formula & space group & method & remark & volume [Å³ per atom] & measured \\
\hline
Ta$_2$K$_3$AsS$_{11}$ & Cc & RPBE & it relaxed far from the starting structure & 31.7 & volume 24.22 Å³/atom (100 K, diffraction) \\